Simulation summary

CaMnRuGe$_{2}$ in I-4m2, FM configuration
functional: PBEsol
volume per atom: 17 Å³ per atom

HfNb$_{2}$MoC$_{4}$ in C2/m, uniaxial [001] strain of +0.75%
functional: vdW-DF-C09
volume per atom: 11 Å³ per atom

HfPo in Fm-3m
functional: r2SCAN
volume per atom: 27 Å³ per atom
experiment: HfPo (P63/mmc): volume 23.95 Å³/atom (diffraction)

KCuS in Cmcm
functional: PBEsol
volume per atom: 21 Å³ per atom

delafossite YCuO$_{2}$ in R-3m, biaxially strained by +2% in the (0001) plane
functional: PET-OMAD-S+D3(BJ) (machine-learned potential)
volume per atom: 15 Å³ per atom

TaNbS$_{4}$ in P1
functional: r2SCAN+D3(BJ)
volume per atom: 19 Å³ per atom

Ir$_{2}$Co$_{5}$ in R-3m, biaxially strained by +1.5% in the (0001) plane
functional: PET-OMat-S (machine-learned potential)
volume per atom: 13 Å³ per atom

CuAu-type copper indium sulfide, biaxially strained by -0.8% in the (001) plane
functional: PBEsol
volume per atom: 21 Å³ per atom
experiment: unstrained CuInS2 (I-42d): volume 21.20 Å³/atom (diffraction)